DFT results

r2SCAN+rVV10 predicts that a BaCuSi(10-13) slab [P63/mmc, no. 194] (alternate slab termination) has a surface energy σ of 0.95 J/m^2.
r²SCAN gives Bi2O2S [Pnnm, no. 58] an atomic volume of 18.1 Å³/atom.
HSE06 gives CaHg2O2 [C2/c, no. 15] a computed minimum direct energy gap of 2.46 eV.
r²SCAN predicts that the (131) surface of CsCuAu4 [Cmmm] (remark: perhaps lowered by a distortion) has a surface energy σ of 0.54 J/m^2.
r²SCAN gives VFeB6 [Pmn21, no. 31] a shear modulus of 225 GPa and a Young's modulus E of 531 GPa.
r2SCAN+rVV10 predicts that KBiTeS [P21/m] has a density of 5.43 g/cm^3, an energy relative to competing phases of 25 meV/atom and a cohesive energy (E_coh) of 3.08 eV/atom.
r²SCAN gives an Ag2TaNbO6(10-1) slab [C2/m, no. 12] a surface energy σ of 0.70 J/m^2.
r²SCAN predicts that YPbSnGe [Cmcm, no. 63] has a bulk elastic modulus of 61 GPa.
HSE06 gives Bi4Si3O12 [I-43d] a computed bandgap energy of 5.32 eV. In the lab, it shows an optical gap of 4.35 eV (single crystal, transmission cut-off wavelength).
the study of a defect in HSE06 (with r2SCAN+rVV10's lattice and size correction) gives a vacant fluorine site (Va_F) in Hg6SnAs2S2F6 [P3m1, no. 156] an EC − ED (HSE06) of 1.36 eV, a HSE06 defect acceptor level above the VBM of 1.52 eV and a HSE06 energy separation between the deepest defect level and the nearest band edge of 1.30 eV.
r2SCAN+rVV10 gives CsFeTe2 [I4/mcm, no. 140] a net magnetic moment μ of 0.00 μ_B/atom.
HSE06 predicts that RbK2Tl2In2I7 [I4/mmm, no. 139] has a computed bandgap energy of 2.59 eV.